Calculated properties

DFT-r2SCAN predicts that Rh<sub>4</sub>As<sub>4</sub>Te<sub>3</sub>Se (R3) has an aggregate shear-wave velocity V<sub>S</sub> of 3.179 km s⁻¹ and a θ<sub>D</sub>^el of 390.4 K.
DFT-PBEsol predicts that the (10-10) surface of Pb<sub>6</sub>STe<sub>5</sub> (P-3m1) (thickness t = 3.9 Å) has a VBM depth below vacuum of 4.47 eV.
DFT-r2SCAN predicts that CsRb<sub>3</sub>Gd<sub>4</sub>Se<sub>8</sub> (R-3m) has a bulk modulus of 38 GPa.
DFT-r2SCAN gives neutral H<sub>i</sub> in HgGaAlS<sub>3</sub>Se (P1) (35-atom simulation cell) a displacement d<sub>max</sub> of the most displaced host atom of 0.379 Å.
DFT-HSE06 predicts that Sn<sub>Zn</sub> (5-fold site) in CaZn<sub>2</sub>Al<sub>2</sub> (P4/nmm) (x_Sn = 5%) has an electronic DOS in a window of about ±0.4 eV centered on the Fermi energy of 0.290 states/eV per atom.
SevenNet-l3i5 (machine-learned potential) gives neutral Vac<sub>Mg</sub> (site 1 of 2) in Mg<sub>2</sub>HgZn<sub>2</sub>S<sub>5</sub> (Cm) (30-atom host supercell, chemical potentials taken from the elemental phases) a formation energy E<sub>f</sub> of 4.78 eV.
DFT (LDA) predicts that Sc<sub>2</sub>SnO<sub>2</sub> (I4/mmm) has a calculated electronic band gap of 0.00 eV.
DFT-r2SCAN gives La2Ni3AuAs4 (P-4m2) a length of lattice vector a of 4.336 Å and a unit-cell parameter c of 9.627 Å.
DFT-r2SCAN gives the (1 1 0) surface of Ta<sub>3</sub>Mo<sub>3</sub>C<sub>4</sub> (P4mm) (thickness t = 4.4 Å) a mean NN distance of 2.101 Å, a height difference between the highest and lowest nuclei in the film of 2.504 Å and a closest atom–atom distance of 2.075 Å.
DFT-HSE06 gives Cd<sub>4</sub>P<sub>7</sub>Te (P1) (two dopants in close proximity) (remark: doubtful: it includes the strain energy of another functional's geometry) a pair binding energy (negative = bound) of -1.695 eV.
DFT-HSE06 gives Fe<sub>Cr</sub> in hollandite KCr<sub>4</sub>O<sub>8</sub> (x_Fe = 25%) (remark: doubtful: the run may have ended in a false, metastable or unconverged electronic or spin state) a total magnetization of the cell of 9 μ_B and a maximum spin magnetic moment on a single atom of 2.419 μ_B.
r2SCAN+rVV10 predicts that the (1 1 0) surface of Ni<sub>5</sub>In<sub>3</sub>Sn<sub>2</sub> (Cmcm) (thickness t = 7.9 Å) (remark: doubtful: it includes the strain energy of another functional's geometry) has a specific surface energy of 1.63 J/m².
DFT-HSE06 predicts that Ge<sub>C</sub> in Mn<sub>2</sub>ZnC (R-3m) (1 out of 7) (remark: doubtful) has a total magnetization of the cell of 43.99 μ_B.
r2SCAN+D3(BJ) gives Sc<sub>6</sub>Zr<sub>3</sub>SO<sub>2</sub> (C2/m) an electronic DOS in a window of about ±0.4 eV centered on the Fermi energy of 0.857 states/eV per atom and an alloy formation enthalpy from the Cmmm parent compounds Sc<sub>2</sub>ZrO and Sc<sub>2</sub>ZrS of 30.48 meV per atom.
DFT-r2SCAN predicts that neutral Zn<sub>Hg</sub> (site 2 of 4) in MgHg<sub>4</sub>Zn<sub>3</sub>S<sub>8</sub> (P3m1) (48-atom host supercell, chemical potentials taken from the elemental phases) has a formation energy E<sub>f</sub> of -1.63 eV.
DFT-r2SCAN predicts that Cl<sub>Se</sub> (site 2 of 8) in V<sub>9</sub>Se<sub>8</sub> (P1) (1 out of 16) has an electronic DOS in a window of about ±0.4 eV centered on the Fermi energy of 0.588 states/eV per atom.
DFT-HSE06 predicts that Mg<sub>Sc</sub> (next to 6 Cl) in Sc<sub>7</sub>BCl<sub>12</sub> (R-3) (1 out of 14) has an electronic DOS in a window of about ±0.4 eV centered on the Fermi energy of 0.346 states/eV per atom.
DFT-PBEsol predicts that Ag2CuSnSe4 (I-4) has an electronic DOS in a window of about ±0.4 eV centered on the Fermi energy of 0.503 states/eV per atom.
mTASK predicts that SbSeCl (R-3m) has a calculated widest band gap in the vicinity of the Fermi level of 1.678 eV and a calculated energy gap between occupied and unoccupied states of 1.678 eV.
DFT-PBEsol gives the (100) surface of Ag3PSe4 (Pmn21) (3.9 Å film) a conduction band minimum below the vacuum level of 4.16 eV.
DFT-HSE06 gives BaTeS<sub>3</sub> (Pnma) a length of lattice vector a of 7.542 Å, a unit-cell parameter b of 6.967 Å and a unit-cell parameter c of 11.08 Å.
DFT-r2SCAN gives neutral Vac<sub>H</sub> in a sheet of LiH<sub>2</sub>N (48-atom simulation cell) a conduction band minimum below the vacuum level of 3.16 eV.
Measurements on FeAsO4 (P21/c) find an ordered moment of 4.01 μB (for Fe, 4.2 K, time-of-flight neutron powder diffraction). DFT-HSE06 predicts that FeAsO<sub>4</sub> (C2) has a calculated widest band gap in the vicinity of the Fermi level of 4.458 eV, a calculated energy gap between occupied and unoccupied states of 4.458 eV and a maximum spin magnetic moment on a single atom of 4.167 μ_B.
DFT-PBEsol gives Zr3Ti3GaBiSb (P-6) a volume of 19.8 A^3/atom.